trigonal PtMnTe$_{3}$ in P$\bar{3}$m1 / r2SCAN+rVV10 / formation energy -0.4 eV per atom
tetragonal RuFeO$_{4}$ in I4$_{1}$md, transition: Néel / r2SCAN linear response / Curie-Weiss temperature by linear response -992 K
tetragonal GaIn$_{2}$Mg in P4/nmm / DFT (PBE) / magnetic moment 0.0 μB per atom
monoclinic TaI$_{2}$Br$_{3}$ in C2/m / hybrid DFT (HSE06) / theoretical band gap 2.3 eV
orthorhombic antimony(III) fluoride in Ama2 / PBE+D3 / volume 17 Å³ per atom; vs experiment: volume = 16.76 Å³/atom (diffraction)
CuFe2TaO6 in R3 / DFT (r2SCAN) / magnetic moment 0.0 μB per atom
monoclinic NiSrNa$_{2}$F$_{6}$ in P2$_{1}$/c / DFT (r2SCAN) / formation energy -3.1 eV per atom
LuGaWO6 in P312 / DFT (r2SCAN) / electronic permittivity by r2SCAN 4.61